Crystal; Space group; System; Method; Remark; Result; expt.
Zr4Mo2ON; P-3m1; -; PET-MAD-S 1.6 (machine-learned potential); -; volume 16.1 Å³ per atom; -
Mg2ZnO3; I4/mmm; -; LDA; without LO-TO splitting; highest optical phonon frequency at Γ 573 1/cm; -
KCu2TaSe4; Ama2; +1% biaxial strain in the (010) plane; r²SCAN; -; "largest K–ligand distance in the first coordination shell 3.945 Å; (010) out-of-plane strain -0.735 %"; -
Al2NP; R3m; -; PET-OMat-S (machine-learned potential); without LO-TO splitting; highest optical phonon frequency at Γ 632 1/cm; -
SnSi3Ge4; Amm2; +1.2% strain applied along the [010] axis; GGA-PBEsol; -; "energy relative to the unstrained structure 1.122 meV atom⁻¹; applied uniaxial stress (σ > 0 for tension) 1.340 GPa"; -
InGa2BN4; P3m1; -; r²SCAN; -; CBM effective mass 0.20 m_e; -
Re2Se3Te; P3m1; -; optB88-vdW; -; ΔEf 0.06 eV per atom; -
WMoS2Se2; P-6m2; -1% strain applied along the [1-100] axis; r2SCAN+rVV10; -; calculated band gap 0.73 eV; WMoS2Se2 (alloy, P63/mmc): optical gap 1.74 eV (nanostructure, UV-Vis absorbance)
zinc-blende GaP; F-43m; -; GW (G0W0 from PBE); -; calculated smallest direct gap 2.674 eV; smallest direct gap 2.77 eV (E0 transition)
La2ZnZrO6; Fm-3m; -; GGA-PBEsol; -; "crystal density 6.760 g cm⁻³; mean nearest-neighbor separation 2.170 Å; lattice parameter along the a axis 8.048 Å; Zr-site bond length averaged over the 6 nearest neighbours 2.025 Å"; -
Pb3SnO4; Imma; -; HSE03; doubtful: it includes the strain energy of another functional's geometry; energy per atom referenced to the P4mm atomic arrangement -10.93 meV atom⁻¹; -
BaCaGe2O6; P4/mmm; -; rigid-ion Morse (force field); -; volume 11.3 Å³ per atom; -
PtNiSe2; R3m; -; PBE+D3(BJ); -; ΔEf -0.21 eV per atom; -
TaTi3Si4; Pmmm; -; PBE+SOC; -; mean density of states in a window of roughly ±0.2 eV centred on EF 0.591 states/eV per atom; -
BiSbSe2Te; -; freestanding sheet, biaxial strain ε∥ = +2%; GGA-PBE; -; lowest optical-branch frequency at the BZ center (negative for an imaginary mode) 42.05 1/cm; -
Pb3N2P2; Pm; -; GGA-PBE; -; ΔEf 0.66 eV per atom; -